anatase-type SnO2
functional: rigid-ion Morse (force field)
volume: 13.2 Å³/atom
measured: SnO2 (P42/mnm): volume = 11.91 Å³/atom (diffraction)

Al1 Ga1 In4 Sb6 [Pm, no. 6]
functional: r²SCAN
volume: 33.1 Å³/atom

Cu3Au-type VPt3
functional: SCAN
volume: 14.3 Å³/atom
measured: volume = 14.59 Å³/atom (diffraction)

orthorhombic SiS2 [Ibam, no. 72], -0.75% [010] uniaxial strain
functional: PBE+D3
volume: 24.5 Å³/atom
measured: unstrained SiS2 (Ibam): volume = 24.96 Å³/atom (diffraction)

Na1 Sc1 Te2 [I4/mcm, no. 140]
functional: SCAN
volume: 31.6 Å³/atom

Ag1 Al2 Co1 [P4/mmm, no. 123], -1% [001] uniaxial strain
functional: GGA-PBEsol
volume: 13.6 Å³/atom

Mg2 O4 Sn1 [Pbam, no. 55]
functional: GGA-PBE
volume: 11.5 Å³/atom

zinc-blende InP [F-43m, no. 216], (001)-plane biaxial strain: +2.4%
functional: SevenNet-l3i5+D3(BJ) (machine-learned potential)
volume: 26.3 Å³/atom
measured: unstrained InP (F-43m): volume = 25.41 Å³/atom (diffraction)

S1 Te1 Zn2 [P3m1, no. 156], P3m1 atomic arrangement with 25% mixed pairs
functional: DFT-LDA
volume: 22.9 Å³/atom

Ge5Si3 [Cm], +2% biaxial strain in the (001) plane
functional: GGA-PBEsol
volume: 22.4 Å³/atom

N4 Ti1 Zr3 [Imma, no. 74]
functional: GGA-PBEsol
volume: 11.3 Å³/atom

AuCu3-type ThSn3, (001)-plane biaxial strain: -1%
functional: r²SCAN
volume: 26.5 Å³/atom
measured: unstrained ThSn3 (Pm-3m): volume = 26.31 Å³/atom (diffraction)